compound, space group, system, method, cell volume per atom [Å^3/atom], measured
WCo3, Pm-3m, -, optB88-vdW, 11.6, WCo3 (P63/mmc): volume 11.69 Å³/atom (diffraction)
PbSi5C2Ge4, Cm, -, GFN1-xTB (tight binding), 19.6, -
C3Si, P-4m2, -2% biaxial strain in the (001) plane, Tersoff (force field), 8.7, -
InBN2, P3m1, -, DFT (LDA), 9.7, -
InGaPAs, I212121, -1% uniaxial strain along [010], SevenNet-0 (machine-learned potential), 24.8, -
ordered W0.5Mo0.5C, "Pmm2, #25", -, DFT-PBE, 10.4, -
ordered NiSi0.25Ge0.75, "Pm, #6", -, CHGNet 0.3.0 (machine-learned potential), 13.3, -
Pt3Fe2Mn, "P2/m, #10", -, PET-OMat-S (machine-learned potential), 14.3, -
Ga2Al3P4As, R3m, -, DFT (LDA), 20.6, -
Hf4AuCu, C2/m, -3% biaxial strain in the (001) plane, DFT-PBE, 19.1, -
Al2O3, "R-3, #148", -, DFT-PBEsol, 9.1, "Al2O3 (R-3c): volume 8.47 Å³/atom (300 K, diffraction)"
BAs, "P6_3/mmc, #194", -, rev-vdW-DF2, 18.3, BAs (F-43m): volume 13.63 Å³/atom (diffraction)